Q: What does r2SCAN give for Cs2PbZn2Se4 in C2/m, monoclinic?
A: The lowest ω_opt(Γ) (< 0 if imaginary) is 40.81 1/cm, the average ε∞ is 5.711 and the directionally averaged long-wavelength refractive index is 2.390.

Q: What does r2SCAN give for FeN4 in P-1, triclinic ((001)-plane biaxial strain: -3%)?
A: The net magnetization is 0.0 Bohr magnetons per atom.

Q: What does r2SCAN give for CdP2 in Pna21 (-1.5% uniaxial strain along [010])?
A: The lowest ω_opt(Γ) (< 0 if imaginary) is 57.79 1/cm, the average ε∞ is 8.774 and the directionally averaged long-wavelength refractive index is 2.962.
When unstrained CdP2 (P43212) is measured, the refractive index is 3.422 (single crystal, at 632.8 nm, in the basal plane, 293 K). When unstrained CdP2 (tetragonal) is measured, the electronic permittivity is 8.1 (single crystal, in the basal plane, 300 K, infrared reflectivity oscillator fit).

Q: What does r2SCAN+rVV10 give for Lu2S3 in R-3, rhombohedral?
A: The calculated direct gap Eg,dir is 2.994 eV.

Q: What does r2SCAN give for TiRuC in Pmn2_1, orthorhombic?
A: The formation energy per atom is -0.5 eV per atom.

Q: What does HISS give for gamma''-NbNi3 in I4/mmm, tetragonal (+1% strain applied along the [110] axis)?
A: The lowest ω_opt(Γ) (< 0 if imaginary) is 190.9 1/cm.

Q: What does PET-OMat-S (machine-learned potential) give for Zr2AuAg in Pmm2, orthorhombic?
A: The lowest ω_opt(Γ) (< 0 if imaginary) is 69.32 1/cm.

Q: What does HSE06 give for Y2PdSn in Amm2, orthorhombic?
A: The formation energy per atom is -1.0 eV per atom.

Task: estimate the r2SCAN result for Ru5Pt in P-62m, hexagonal.
Answer: phonon resistivity ρph perpendicular to c at T = 300 K 24.06 μΩ·cm, ρc (phonon-limited, 300 K) 10.83 μΩ·cm, electron-phonon mass enhancement parameter λ 0.383 and electron mean free path λ (300 K) 6.469 nm

Q: What does HSE06 give for TiRh2Zn in P4/mmm, tetragonal?
A: The calculated band gap Eg is 0.0 eV.

Task: estimate the HISS result for Pb2TiNbO6 in P4/mmm, tetragonal ((001)-plane biaxial strain: +2%) (remark: without LO-TO splitting).
Answer: top zone-centre optical mode 650 1/cm

Q: What does r2SCAN+D3(BJ) give for VO2 in P6_3mc, hexagonal?
A: The calculated band gap Eg is 0.0 eV.
Experiment gives VO2 (phase not stated) a band gap of 0.6 eV (insulating phase).

Task: estimate the PBEsol result for BeSiBiSb in Cc, monoclinic.
Answer: bulk modulus K 57 GPa

Q: What does PBEsol give for SrSF6 in C2?
A: The harmonic average of the effective mass of holes over crystal directions is 3.756 m_e.

Q: What does PBEsol give for La5YAu4In2 in I4mm, tetragonal (constrained to the La5YAu4Ag2 lattice) (remark: without LO-TO splitting)?
A: The top zone-centre optical mode is 156 1/cm.

Task: estimate the HSE06 result for Cu7Co in Fm-3m, cubic (remark: not the ground state).
Answer: calculated band gap Eg 0.0 eV